Calculated properties

Q: What does r2SCAN+U linear response, Monte Carlo give for Ba3Co3O8 (P21, monoclinic) (transition: Néel)?
A: The antiferromagnetic ordering temperature T_N from linear-response exchange parameters is 400 K.

Task: estimate the r2SCAN linear response, Monte Carlo result for Na2Ba2Ir2O9 (P-3m1, trigonal) (transition: Néel).
Answer: antiferromagnetic ordering temperature T_N from linear-response exchange parameters 192 K

Task: estimate the r2SCAN linear response, Monte Carlo result for CsFeO2 (I-42d, tetragonal).
Answer: antiferromagnetic ordering temperature T_N from linear-response exchange parameters 1053 K

Q: What does r2SCAN linear response, Monte Carlo give for TlFeS2 (Ima2, orthorhombic) (transition: Néel)?
A: The antiferromagnetic ordering temperature T_N from linear-response exchange parameters is 1062 K.
Experimentally, TlFeS2 (C2/m) has a Néel temperature of 196 K (single crystal).

Task: estimate the r2SCAN linear response, Monte Carlo result for PbBiCuFe2Se6 (Cm, monoclinic).
Answer: antiferromagnetic ordering temperature T_N from linear-response exchange parameters 607 K

Q: What does r2SCAN linear response, Monte Carlo give for KFeS2 (C2/c, monoclinic)?
A: The antiferromagnetic ordering temperature T_N from linear-response exchange parameters is 315 K.
Experiment gives it a Néel temperature of 250 K (by neutron diffraction and heat capacity).

Task: estimate the r2SCAN linear response, Monte Carlo result for TiVO3 (R-3, rhombohedral).
Answer: antiferromagnetic ordering temperature T_N from linear-response exchange parameters 468 K

Task: estimate the r2SCAN linear response, Monte Carlo result for Ba4Fe6O13 (I-43m, cubic).
Answer: antiferromagnetic ordering temperature T_N from linear-response exchange parameters 939 K

Q: What does PBE+U linear response, Monte Carlo give for Ni4MnO5 (R-3m, rhombohedral) (transition: Néel)?
A: The antiferromagnetic ordering temperature T_N from linear-response exchange parameters is 277 K.

Task: estimate the r2SCAN linear response, Monte Carlo result for Sr3Ni2O5Cl2 (I4/mmm, tetragonal).
Answer: antiferromagnetic ordering temperature T_N from linear-response exchange parameters 123 K

Task: estimate the r2SCAN linear response, Monte Carlo result for chalcopyrite-type CuFeSe2.
Answer: antiferromagnetic ordering temperature T_N from linear-response exchange parameters 638 K

Q: What does r2SCAN linear response, Monte Carlo give for Rb3Ni2AuF9 (P4/mmm)?
A: The antiferromagnetic ordering temperature T_N from linear-response exchange parameters is 222 K.

Q: What does r2SCAN linear response, Monte Carlo give for PdSnF6 (I4/m) (transition: Néel)?
A: The antiferromagnetic ordering temperature T_N from linear-response exchange parameters is 47 K.

Task: estimate the r2SCAN linear response, Monte Carlo result for AgFeSe2 (Pna21) (transition: Néel).
Answer: antiferromagnetic ordering temperature T_N from linear-response exchange parameters 870 K

Task: estimate the r2SCAN linear response, Monte Carlo result for KFeO2 (Pna21, orthorhombic) (transition: Néel).
Answer: antiferromagnetic ordering temperature T_N from linear-response exchange parameters 994 K
When KFeO2 (Pbca) is measured, the Néel temperature is 983 K.

Q: What does r2SCAN linear response, Monte Carlo give for perovskite NdCuO3 (Pnma, orthorhombic)?
A: The antiferromagnetic ordering temperature T_N from linear-response exchange parameters is 732 K.

Task: estimate the r2SCAN linear response, Monte Carlo result for Bi2FeCrO6 (Pc, monoclinic).
Answer: antiferromagnetic ordering temperature T_N from linear-response exchange parameters 342 K

Q: What does r2SCAN linear response, Monte Carlo give for KNiF2 (P4/mmm, tetragonal)?
A: The antiferromagnetic ordering temperature T_N from linear-response exchange parameters is 125 K.